{"compound": "Te2As2S", "space_group": "C2/m, #12", "method": "HSE06+D3(BJ)", "volume per atom [Å3/atom]": 23.7}
{"compound": "PtGe2", "space_group": "Pnnm", "system": "(110) surface, 16.9 Å film", "method": "PET-OMat-S (machine-learned potential)", "surface energy per unit area [J/m^2]": 0.85}
{"compound": "SrAu2ZnSn", "space_group": "I-4m2, #119", "system": "neutral V_Sn, 25-atom supercell, referenced to the pure elements", "method": "PET-MAD-S 1.6 (machine-learned potential)", "formation enthalpy [eV]": 1.26}
{"compound": "Zr4Ta2Si3C2", "space_group": "C2, #5", "method": "GGA-PBEsol", "volume per atom [Å3/atom]": 16.5}
{"compound": "B19 TiAu", "space_group": "Pmma", "method": "AM05", "electronic density of states near the Fermi level (within about 0.2 eV) [states/eV per atom]": 1.107, "mean Fermi velocity ⟨v_F⟩ [10⁵ m/s]": 2.773, "spin polarization near the Fermi level [%]": 6.15, "maximum local spin moment [μB]": 0.552, "experimental value": "ordered moment = 0.15 μB (orthorhombic Pmma, for Ti, neutron diffraction)"}
{"compound": "Ti2Nb2In", "system": "(010) film, about 11 Å thick (on the ordered crystal's own axes), with Ga for the outermost In", "method": "HSE06", "calculated bandgap energy [eV]": 0.00}
{"compound": "PbSn2S2Se", "space_group": "Cmc21", "system": "(110) surface, 5.7 Å film", "method": "HISS", "remark": "doubtful: it includes the strain energy of another functional's geometry", "surface energy per unit area [J/m^2]": 0.03}
{"compound": "Al2Si2P3Br3", "space_group": "P31m, #157", "system": "ultrathin sheet, 1-layer", "method": "mTASK", "remark": "doubtful", "VBM depth below vacuum [eV]": 6.52}
{"compound": "Ta3CuPd", "space_group": "Fmm2, #42", "method": "LDA", "electronic density of states near the Fermi level (within about 0.4 eV) [states/eV per atom]": 0.708}
{"compound": "ordered W0.5Mo0.5 (111)", "space_group": "Fd-3m, #227", "system": "14.5 Å slab", "method": "rev-vdW-DF2", "remark": "doubtful: it includes the strain energy of another functional's geometry", "surface energy per unit area [J/m^2]": 3.70}
{"compound": "orthorhombic Cu3AsS4", "system": "N_S (site 2 of 3), 1 out of 16", "method": "PET-OMAD-S (machine-learned potential)", "substitution energy [eV]": 1.74}
{"compound": "ordered Cd0.25Hg0.25Zn0.5Te", "space_group": "Cm, #8", "method": "r²SCAN", "a-axis lattice constant [Å]": 16.59, "lattice parameter b [Å]": 4.461, "lattice parameter c [Å]": 7.766}
{"compound": "Mg4ZrAg5 (110)", "space_group": "P4/mmm, #123", "system": "6.8 Å slab", "method": "r²SCAN", "remark": "doubtful", "electronic density of states near the Fermi level (within about 0.2 eV) [states/eV per atom]": 0.479}
{"compound": "Sc3Ga", "space_group": "Pm-3m, #221", "system": "neutral O_i, 32-atom host supercell", "method": "GAM", "electronic density of states near the Fermi level (within about 0.4 eV) [states/eV per atom]": 1.211}
{"compound": "Au4Al (001)", "space_group": "P2_13, #198", "system": "10.4 Å slab", "method": "N12", "work function [eV]": 4.55}
{"compound": "ordered Ga0.5Al0.5Sb0.5P0.5", "space_group": "Pm, #6", "method": "LDA", "CBM effective mass [m₀]": 0.09}